Simulation summary

Q: What does r2SCAN meta-GGA give for Sc8GeAs3Se4 (#166)?
A: The incompressibility is 86 GPa.

Task: estimate the r2SCAN meta-GGA result for Sr(PF6)F (#2).
Answer: incompressibility 34 GPa

Q: What does r2SCAN meta-GGA give for TiVMoAl (F-43m)?
A: The incompressibility is 156 GPa.

Task: estimate the r2SCAN meta-GGA result for Hf3Co2Cu (P4/mmm).
Answer: incompressibility 145 GPa

Task: estimate the r2SCAN+rVV10 result for C2H8AgN2O4Re (#2).
Answer: incompressibility 23 GPa

Task: estimate the r2SCAN meta-GGA result for HoB4 (P4/mbm).
Answer: incompressibility 188 GPa
When HoB4 (P4/mbm) is measured, the bulk modulus is 195 GPa (powder, high-pressure X-ray diffraction).

Task: estimate the r2SCAN meta-GGA result for Y5ZnSi2 (#140).
Answer: incompressibility 64 GPa

Task: estimate the r2SCAN+rVV10 result for Tl3Sr2USe6 (#12).
Answer: incompressibility 36 GPa

Task: estimate the r2SCAN meta-GGA result for CaMg2Au2Zn2 (#166).
Answer: incompressibility 61 GPa

Task: estimate the r2SCAN meta-GGA result for Sr3Al4Ge2 (#189).
Answer: incompressibility 50 GPa

Task: estimate the r2SCAN meta-GGA result for TaVW6 (#65).
Answer: incompressibility 291 GPa

Task: estimate the r2SCAN+U+rVV10 result for NaNi4(CO3)3(OH)3·3H2O (#173).
Answer: incompressibility 70 GPa

Q: What does r2SCAN+U give for normal spinel MnGa2O4?
A: The incompressibility is 185 GPa.

Task: estimate the r2SCAN meta-GGA result for orthorhombic BiB3O6.
Answer: incompressibility 149 GPa
When BiB3O6 (C2) is measured, the bulk modulus is 38 GPa (high-pressure powder XRD).

Q: What does r2SCAN meta-GGA give for BaPtP (#198)?
A: The incompressibility is 88 GPa.

Task: estimate the r2SCAN meta-GGA result for Ca6CuGa5 (#65).
Answer: incompressibility 42 GPa

Q: What does r2SCAN meta-GGA give for L21 YPd2Sn?
A: The incompressibility is 118 GPa.

Task: estimate the r2SCAN meta-GGA result for Y2In3Sn (#25).
Answer: incompressibility 62 GPa

Task: estimate the r2SCAN meta-GGA result for HfPt2 (#63).
Answer: incompressibility 200 GPa

Q: What does r2SCAN+rVV10 give for InBr (#63)?
A: The incompressibility is 21 GPa.

Task: estimate the r2SCAN meta-GGA result for Y2MoCrC3 (#8).
Answer: incompressibility 151 GPa

Q: What does r2SCAN meta-GGA give for Y2Ni4ZnAs3 (#115)?
A: The incompressibility is 136 GPa.

Task: estimate the r2SCAN+rVV10 result for MgAl2Te2Se2 (P1).
Answer: incompressibility 35 GPa

Task: estimate the r2SCAN+U result for InVF3 (#221).
Answer: incompressibility 79 GPa

Q: What does r2SCAN meta-GGA give for Ba4Pt3O9 (P1)?
A: The incompressibility is 101 GPa.

Task: estimate the r2SCAN meta-GGA result for ordered Sr0.5Ca0.5Pd (#38).
Answer: incompressibility 47 GPa

Q: What does r2SCAN meta-GGA give for Ti2O(PO4)2 (#2)?
A: The incompressibility is 28 GPa.

Q: What does r2SCAN meta-GGA give for TlPrMo2O8 (#126)?
A: The incompressibility is 51 GPa.

Task: estimate the r2SCAN meta-GGA result for sternbergite (AgFe2S3).
Answer: incompressibility 39 GPa

Q: What does r2SCAN meta-GGA give for EuAuIn (#62)?
A: The incompressibility is 63 GPa.

Q: What does r2SCAN+U give for Lu2Co(SO4)2(TeO3)2 (#2)?
A: The incompressibility is 45 GPa.

Task: estimate the r2SCAN+U result for Y2FeIrO7 (#74).
Answer: incompressibility 191 GPa